First-principles data

1. ZrGeO4 (space group I41/amd): r2SCAN mean atomic volume 11.8 A^3/atom; vs lab value: ZrGeO4 (I41/a): volume 10.41 Å³/atom (diffraction)
2. HfNb3S8 (space group P2/m): vdW-DF-cx ρ 5.12 g/cc, energy relative to competing phases 39 meV/atom, DOS at EF 0.36 per eV per atom
3. double perovskite Cs2AgGaBr6: r2SCAN+rVV10 net magnetic moment μ 0.00 μB/atom
4. Na2LiMnF5 (space group Ima2): r2SCAN+U net magnetic moment μ 0.00 μB/atom